[hybrid DFT (HSE06)] Al4PAsSb2 in I-4, cadmium atom occupying an aluminum lattice site (Cd(Al)), 1 in every 16 substituted: theoretical max. energy gap near EF = 1.518 eV, theoretical HOMO-LUMO gap = 0.000 eV
[DD-r²SCANH] Lu2Si2O7 (lutetium disilicate) in C2/m, tantalum atom occupying a lutetium lattice site (Ta(Lu)), 25% Ta-doped: theoretical max. energy gap near EF = 4.427 eV, theoretical HOMO-LUMO gap = 3.362 eV, net spin magnetic moment per cell = 2 μ_B, largest atomic spin magnetic moment = 1.091 μ_B; vs expt.: undoped Lu2Si2O7 (C2/m): optical gap = 7.15 eV (10 K, exciton peak in synchrotron VUV luminescence excitation)
[DD-r²SCANH] Zn2SSe in Cm, Te substituting for S (site 1 of 3), 1 in 9: theoretical max. energy gap near EF = 2.981 eV, theoretical HOMO-LUMO gap = 2.981 eV
[hybrid DFT (HSE06)] YScTl2Te4 in P2/m, neutral Tl-on-Y antisite, 32-atom cell: theoretical max. energy gap near EF = 0.819 eV, theoretical HOMO-LUMO gap = 0.000 eV
[DD-RSH-CAM] Mg2Cd3Zn3S8 in Pm: theoretical max. energy gap near EF = 3.506 eV, theoretical HOMO-LUMO gap = 3.506 eV
[DFT-PBEsol] chalcopyrite silver indium disulfide in I-42d, hafnium atom occupying a silver lattice site (Hf(Ag)), 1 in every 8 substituted: theoretical max. energy gap near EF = 0.287 eV, theoretical HOMO-LUMO gap = 0.000 eV; vs expt.: undoped AgInS2 (I-42d): band gap = 1.86 eV (300 K, polarized electroreflectance)
[WC] InGa2Al3P6 in P3m1, neutral gallium monovacancy (V(Ga)) (site 2 of 2), 48 atoms per supercell (remark: doubtful): theoretical max. energy gap near EF = 0.862 eV
[hybrid DFT (HSE06)] YScIn2N4 in C2/m: theoretical max. energy gap near EF = 2.154 eV, theoretical HOMO-LUMO gap = 2.154 eV
[HISS] Sn2GeSiO8 in Imm2, lead atom occupying a tin lattice site (Pb(Sn)) (site 2 of 2), 1 in every 8 substituted: theoretical max. energy gap near EF = 4.928 eV, theoretical HOMO-LUMO gap = 4.928 eV
[MVS] PtSSe in C2/m: theoretical max. energy gap near EF = 0.552 eV, theoretical HOMO-LUMO gap = 0.552 eV
[rVV10] Ge2BiSb3Te8 in Cm: theoretical max. energy gap near EF = 0.235 eV, theoretical HOMO-LUMO gap = 0.235 eV
[hybrid DFT (HSE06)] Cd3Hg2Te5 in Cm, neutral tellurium monovacancy (V(Te)) (next to 3 Cd and 1 Hg), 30 atoms per supercell: theoretical max. energy gap near EF = 1.097 eV, theoretical HOMO-LUMO gap = 1.097 eV
[HISS] Cu2CrS4, gold atom occupying a copper lattice site (Au(Cu)) in a sheet, 1 in every 8 substituted: theoretical max. energy gap near EF = 1.451 eV, theoretical HOMO-LUMO gap = 1.451 eV
[hybrid DFT (HSE06)] Pb5SnS3Se3 in P3m1: theoretical max. energy gap near EF = 0.626 eV, theoretical HOMO-LUMO gap = 0.626 eV
[hybrid DFT (HSE06)] InGa2AlP4 in I-4, Cd substituting for Al, 1 in 4: theoretical max. energy gap near EF = 2.110 eV, theoretical HOMO-LUMO gap = 0.000 eV
[r²SCAN+SOC] MgCdZn2O4 in Cmmm, neutral magnesium-on-zinc antisite defect (Mg(Zn)), 32 atoms per supercell: theoretical max. energy gap near EF = 1.818 eV, theoretical HOMO-LUMO gap = 1.818 eV